DFT results

| formula | space group | method | remark | result | measured |
|---|---|---|---|---|---|
| CuSbTe<sub>2</sub> | P3m1, trigonal | r2SCAN | - | shear modulus 24 GPa; Young's modulus 62 GPa | - |
| DyZrSb | I4/mmm | r2SCAN | 4f moments left out; the magnetic order is undecided | largest atomic moment 0.05 μB; magnetisation 0.03 T; size of the spin polarisation at Fermi level 11 %; lead of parallel spins over the best other order 0.0 meV per magnetic atom | ordered moment = 4.6 μB (powder, for Dy, 2 K, neutron diffraction) |
| Hf2AlC MAX phase | P63/mmc | r2SCAN | - | density 9.94 g/cm³; energy above competing phases 24 meV/atom; cohesive energy 6.75 eV/atom; states at Fermi level 0.27 per eV per atom | density = 9.94 g/cm³ (theoretical density from lattice parameters) |
| (105)-oriented Cd<sub>4</sub>Cu<sub>5</sub>Mg surface | P4/mmm, tetragonal | r2SCAN | - | work function 4.38 eV | - |